Compound  Symmetry  System  Theory  Remark  Theoretical band gap [eV]  observed
CsAsF6  R-3  -  LDA  -  5.49  -
orthorhombic Tl2Ga2SeTe3  Pma2, #28  -  PBEsol  doubtful: the gap is so narrow that the bands may be crossed or inverted  0.06  -
tetragonal Y2Si3N4O3  P-421m, #113  -  LAK  -  3.48  -
ZrHfBrCl5  Cm  -  rVV10  -  0.00  -
tetragonal barium tritelluride  P-421m, #113  -  PBEsol0  -  1.82  -
D03 Fe3Co  -  -  WC  -  0.00  -
tetragonal Li3Cl2Br  I4/mmm, #139  -  PBE0  -  7.76  -
(110) aluminum arsenide surface  -  16.1 Å slab  PBE+D3  -  0.97  bulk AlAs (F-43m): band gap = 2.16 eV
Fe2Ni  C2/m  (100) surface, 18.4 Å film  PBEsol  -  0.00  -
triclinic Si3C2Sn  P1, #1  -  PBEsol  -  0.00  -
rhombohedral Bi2Te2Se  R-3m, #166  nanosheet, 3 layers thick  PBE+D3(BJ)  -  0.38  bulk Bi2Te2Se (R-3m): band gap = 0.3 eV
rhombohedral PdPtSTe  R3m, #160  nanosheet, 1L  rev-vdW-DF2  -  0.00  -